According to DFT (r2SCAN), rhombohedral O2 Sc1 Sn1 [R-3m] has a cell volume per atom of 14.9 Å3/atom. According to r2SCAN+U, monoclinic O3 Si1 V1 [C2/c] has a cell volume per atom of 10.5 Å3/atom. At the DFT (r2SCAN) level, Ag2ZnSiS4 [Pc] shows a cell volume per atom of 20.8 Å3/atom. According to DFT (r2SCAN), cubic Ga2 N1 Zr3 [P4132] has a cell volume per atom of 16.4 Å3/atom. According to r2SCAN+rVV10, β-vanadium pentoxide has a cell volume per atom of 11.1 Å3/atom. In the lab, V2O5 (Pmmn) shows a volume of 12.80 Å³/atom (292 K, diffraction). At the r2SCAN+U level, orthorhombic Ga1 Li1 O4 Ti1 [Imma] shows a cell volume per atom of 10.3 Å3/atom. At the DFT (r2SCAN) level, orthorhombic Dy2 S5 Zr1 [Pnma] shows a cell volume per atom of 20.3 Å3/atom. According to DFT (r2SCAN), AgGe4Te5 [I4/mmm] has a cell volume per atom of 26.0 Å3/atom. At the rev-vdW-DF2 level, monoclinic As1 Te2 [C2] shows a cell volume per atom of 29.9 Å3/atom. According to DFT (r2SCAN), tetragonal Be1 P4 Si2 Zn1 [I-42m] has a cell volume per atom of 17.7 Å3/atom. According to DFT (r2SCAN), Ta2AsO6F [Imma] has a cell volume per atom of 13.8 Å3/atom. According to DFT (r2SCAN), tetragonal Ge1 In2 S1 [I-42d] has a cell volume per atom of 27.8 Å3/atom. At the DFT (r2SCAN) level, zircon-type ZrSiO4 shows a cell volume per atom of 10.9 Å3/atom. When it is measured, the volume is 10.93 Å³/atom (diffraction). According to r2SCAN+rVV10, NaCl-type dysprosium phosphide has a cell volume per atom of 22.5 Å3/atom. According to r2SCAN+rVV10, triclinic Cs2 O2 Pb1 [P-1] has a cell volume per atom of 27.8 Å3/atom. At the r2SCAN+rVV10 level, orthorhombic Ga1 S1 Sc2 [Cmcm] shows a cell volume per atom of 18.5 Å3/atom. At the DFT (r2SCAN) level, monoclinic Al1 O9 V3 [C2/c] shows a cell volume per atom of 14.5 Å3/atom. At the DFT (r2SCAN) level, trigonal Sb2 Te1 Y3 [P-3m1] shows a cell volume per atom of 29.8 Å3/atom. At the hybrid DFT (HSE06) level, tetragonal Ge1 Hg2 P4 Si1 [I-4] shows a cell volume per atom of 21.7 Å3/atom. At the r2SCAN+rVV10 level, rhombohedral Ag4 Se8 Sn3 [R-3m] shows a cell volume per atom of 24.5 Å3/atom. At the DFT (r2SCAN) level, orthorhombic Mo2 Si1 [Fddd] shows a cell volume per atom of 14.4 Å3/atom. According to r2SCAN+rVV10, hexagonal Si1 Sn3 Zr5 [P63/mcm] has a cell volume per atom of 21.1 Å3/atom. At the DFT (r2SCAN) level, tetragonal gallium phosphate (GaPO4) [I-4] shows a cell volume per atom of 14.8 Å3/atom. Experiment gives GaPO4 (P3121) a volume of 12.74 Å³/atom (293 K, diffraction). At the DFT (r2SCAN) level, cubic Nd6 Se8 Tb1 [Fm-3m] shows a cell volume per atom of 28.0 Å3/atom. According to optB86b-vdW, AgTe [C2/m] has a cell volume per atom of 28.4 Å3/atom. In experiments on AgTe (Pnma), the volume is 25.74 Å³/atom (diffraction). According to hybrid DFT (HSE06), orthorhombic Na5 O4 Y1 [Pbca] has a cell volume per atom of 15.8 Å3/atom. According to r2SCAN+rVV10, monoclinic Cd3 Se1 Te2 [Cc] has a cell volume per atom of 32.4 Å3/atom. According to DFT (r2SCAN), tetragonal Rb2KScF6 has a cell volume per atom of 18.1 Å3/atom. Measurements on it find a volume of 18.27 Å³/atom (240 K, diffraction). At the DFT (r2SCAN) level, cubic B1 Hf4 N3 [Pm-3m] shows a cell volume per atom of 12.1 Å3/atom. According to DFT (r2SCAN), Ag2HfF7 [Cmcm] has a cell volume per atom of 15.0 Å3/atom. According to DFT (r2SCAN), enstatite (magnesium metasilicate) has a cell volume per atom of 10.4 Å3/atom. Experimentally, MgSiO3 (Pbca) has a volume of 10.42 Å³/atom (diffraction). At the DFT (r2SCAN) level, monoclinic B1 Ni2 Zn1 [C2/m] shows a cell volume per atom of 9.9 Å3/atom.